According to HISS, the (100) face of Co2AgCu intermetallic (I4/mmm) (d_slab = 8.9 Å) (remark: doubtful: it includes the strain energy of another functional's geometry) has a surface energy of 0.8 J/m². At the SevenNet-l3i5 (machine-learned potential) level, P substituting for O (next to 1 Te) in Bi6TeO12 (R-3) (1 in 24) shows an energy of substitution of 3.7 eV. According to TM, the (11-20) face of CaY3 intermetallic (P-6m2) (d_slab = 7.2 Å) has a work function φ of 2.9 eV. At the HSE level, the (0001) surface of Ti3Mo2 (R-3m) (9.1 Å film) shows a calculated bandgap energy of 0.0 eV. According to PET-MAD-S 1.6 (machine-learned potential), the (100) face of lithium tantalum nitride (Li2Ta3N5) (C2/m) (d_slab = 9.7 Å) has a surface energy of 1.7 J/m². At the HSE level, substitutional Sb on the As site in tilasite (CaMgAsO4F) (1 out of 4) shows an energy of substitution of 1.4 eV. According to r2SCAN+rVV10, SrGeOSe2(100) surface (P212121) (d_slab = 9.3 Å) has a surface energy of 0.7 J/m². At the GAM level, scandium copper phosphide (ScCu4P2) (P42/mnm) shows a density of states N(E) averaged over approximately E_F ± 0.4 eV of 0.270 states/eV per atom. According to r²SCAN, substitutional Mg on the In site (site 1 of 5) in In5GaPSb5 (Cm) (1 out of 15) has a lattice parameter a of 14.90 angstrom, a cell length b of 4.481 angstrom, a unit-cell edge length c of 12.81 angstrom, an average distance from the dopant site to its 4 nearest neighbors of 2.798 angstrom and a relative variation of the volume per atom of -0.751 %. According to r²SCAN, substitutional Ru on the Co site in La6IrCo intermetallic (R-3) (1 out of 4) has a density of states N(E) averaged over approximately E_F ± 0.4 eV of 1.039 states/eV per atom. According to HSE, a neutral Hf-on-Pt antisite (site 2 of 2) in ScHfPt4Si2 (Amm2) (32-atom cell) has a density of states N(E) averaged over approximately E_F ± 0.4 eV of 0.252 states/eV per atom. At the HSE level, substitutional Fe on the Cr site (14-fold site) in V4MoCr3 intermetallic (Pmmm) (1 out of 12) shows an energy of substitution of -0.6 eV. According to GGA-PBEsol, Co substituting for Ni (next to 4 Ni and 8 Pt) in HfPt4Ni3 (C2/m) (1 in 12) (remark: doubtful: it relaxed to a cell whose proportions differ from the given one's by over 8%) has a density of states N(E) averaged over approximately E_F ± 0.4 eV of 1.101 states/eV per atom, a spin polarization P close to the Fermi level of -28.58 %, a total spin moment per cell of 7.109 μ_B and a largest atomic spin magnetic moment of 1.932 μ_B. According to GGA-PBEsol, the (100) face of Au2Ag3Zn6 intermetallic (C2/m) (d_slab = 6.2 Å) (remark: doubtful) has a density of states N(E) averaged over approximately E_F ± 0.2 eV of 0.268 states/eV per atom. According to r2SCAN+rVV10, the (101) surface of MnNi2 (I41/amd) (10.4 Å film) has a work function φ of 4.2 eV. At the rMS-RPBEl level, V2W2BC3 (Cm) (remark: doubtful: it includes the strain energy of another functional's geometry) shows a mixing enthalpy with respect to Amm2 VWB2 and Amm2 VWC2 of 328.6 meV per atom. At the HSE level, substitutional Cl on the N site in Hf2Zr2CN (Cmmm) (1 out of 4) shows an energy of substitution of 2.9 eV. In the lab, CaTiO3 (Pnma) shows a band gap of 3.5 eV (powder). At the HISS level, orthorhombic CaTiO3 (Pnma) shows a calculated max. energy gap near E_F of 4.741 eV and a calculated energy separation between the highest filled and lowest empty states of 4.741 eV. As measured, CrN (Fm-3m) has an ordered moment of 2.4 μB (for Cr, in the orthorhombic phase below the Néel point, by neutron diffraction). At the r²SCAN level, rocksalt chromium nitride (remark: not the ground state) shows a density of states N(E) averaged over approximately E_F ± 0.4 eV of 0.581 states/eV per atom, a spin polarization P close to the Fermi level of 77.41 % and a largest atomic spin magnetic moment of 2.715 μ_B. At the rev-vdW-DF2 level, substitutional Ga on the Al site (10-fold site) in LaAl intermetallic (Cmcm) (1 out of 16) shows a density of states N(E) averaged over approximately E_F ± 0.4 eV of 0.748 states/eV per atom. At the GGA-PBEsol level, Ba3Sr3S2Te2Se2 (P2/m) shows an E_form of -1.9 eV atom⁻¹. According to WC, NiGe (nickel germanide) (P6/mmm) has a density of states N(E) averaged over approximately E_F ± 0.2 eV of 0.647 states/eV per atom. According to HSE, ordered Sn2.5Si0.5N4 (Pm) has a density of 5.711 g/cm3, a mean nearest-neighbor separation of 1.940 angstrom, a lattice parameter a of 8.505 angstrom, a cell length b of 3.332 angstrom, a unit-cell edge length c of 8.634 angstrom and an interaxial angle β in the conventional cell of 119.3 °. According to r²SCAN, the (010) face of scrutinyite (lead dioxide) (d_slab = 5.9 Å) has an ionization potential of 7.7 eV. At the rVV10 level, Br substituting for S (site 1 of 3) in orpiment (As2S3) (P21/c) (1 in 24) shows an energy of substitution of 0.4 eV. At the PET-OMAD-S (machine-learned potential) level, Ta4Mo (I4/m) shows an elastic modulus C44 of 46.51 GPa, a VRH Poisson's ratio of 0.375, a longitudinal acoustic velocity (polycrystalline average) of 4.043 km s⁻¹, a shear sound speed (polycrystalline) of 1.808 km s⁻¹ and a Θ_D (elastic) of 235.4 K. According to r²SCAN, substitutional Ag on the Ru site in VRuCoNi intermetallic (Pmmm) (doped with 25% silver) (remark: doubtful) has a density of states N(E) averaged over approximately E_F ± 0.4 eV of 0.637 states/eV per atom, a spin polarization P close to the Fermi level of -50.13 %, a total spin moment per cell of 4.115 μ_B and a largest atomic spin magnetic moment of 1.619 μ_B. According to HSE, the (11-20) surface of Hf2ZrTiN4 (R-3m) (7.9 Å film) has a work function φ of 3.1 eV. At the AK13 level, substitutional Lu on the Hf site in sodium bismuth hafnium oxide (NaBiHf2O6) (C2/m) (1 out of 6) shows a total spin moment per cell of 1 μ_B and a largest atomic spin magnetic moment of 0.273 μ_B. At the MS-B86bl level, substitutional Mg on the Mo site in δ1-molybdenum mononitride (1 out of 27) (remark: doubtful: it includes the strain energy of another functional's geometry) shows an energy of substitution of -1.8 eV. At the DFT-LDA level, substitutional Cd on the Zn site in rubidium zinc indium arsenide (RbZnInAs2) (C2/m) (1 out of 6) (remark: doubtful: it includes the strain energy of another functional's geometry) shows an energy of substitution of 0.1 eV. According to PBEsol+D3(BJ), substitutional Si on the N site in ADP (H6PNO4) (I-42d) (1 out of 4) has a total spin moment per cell of 1 μ_B and a largest atomic spin magnetic moment of 0.231 μ_B.